Compound  Symmetry  System  Functional  Remark  E_f [eV atom⁻¹]  experiment
YZnIn  No. 194  -  PET-MAD-S 1.6 (machine-learned potential)  -  -0.59  -
MnFe₅Cd₄  No. 123  -  LDA  -  0.32  -
TaAg₆Sb  No. 123  -  r2SCAN  -  0.32  -
Co₄MnVS₈  No. 160  -  PET-OMat-S (machine-learned potential)  -  -0.51  -
Ga₃B₅N₅As₃  No. 156  -  rev-vdW-DF2  -  0.16  -
ZrSe₂O₆  No. 164  -  r2SCAN+D3(BJ)  -  -1.80  ZrSe2O6 (phase not stated): formation enthalpy = -1609.5 kJ/mol (298.15 K, HF solution calorimetry)
BaPd2Te4  P21/m  -  mBEEF  doubtful: it includes the strain energy of another functional's geometry  -0.88  -
AuAg  I41/amd  started as I41/amd  RPA@r2SCAN  -  -0.06  Ag0.5Au0.5 (alloy, Fm-3m): formation enthalpy = -0.95 kcal/mol (solid solution)
Ge₃SSe₂Te₃  No. 156  -  HSE06  doubtful: it includes the strain energy of another functional's geometry  0.03  -
InBiSe₂  No. 15  -  WC  doubtful: it includes the strain energy of another functional's geometry  -0.33  -
Cs₂NaLi₂Br₅  No. 1  P1 order  PET-OMat-S (machine-learned potential)  -  -1.76  -
Mg₂HfAl  No. 123  -  HSE06  -  -0.11  -
Cu₇Ge  No. 225  -  PBEsol  -  -0.02  -
CaMgIn₂Al  No. 119  -  r2SCAN  -  -0.32  -
TiTaAl₆  No. 12  -  WC  doubtful: it includes the strain energy of another functional's geometry  -0.37  -
Ti6Ga2C  P4/mmm  -  AM05  doubtful: it includes the strain energy of another functional's geometry  -0.53  -
In₂GaAlSe₄  No. 82  -  HSE06  -  -0.61  -
Cu₃SbSe₄  No. 121  -  vdW-DF2  -  -0.22  formation enthalpy = -178 kJ/mol (at 298 K, by electromotive force measurements)
NbSn₂S₃Te₂Se  No. 8  -  r2SCAN+D3(BJ)  -  -0.38  -
InGa₂NAsP  No. 6  Pm order with 67% unlike pairs  LDA  doubtful: it includes the strain energy of another functional's geometry  -0.31  -
Zr₆RuRh  No. 139  -  PBEsol  -  -0.35  -
PdAu₂Sn₄  No. 166  -  vdW-DF-C09  -  -0.19  -
Au2HgSiS3Se  Cm  -  r2SCAN  -  -0.26  -
InYPo₂  No. 166  -  PET-MAD-S 1.6 (machine-learned potential)  -  -0.88  -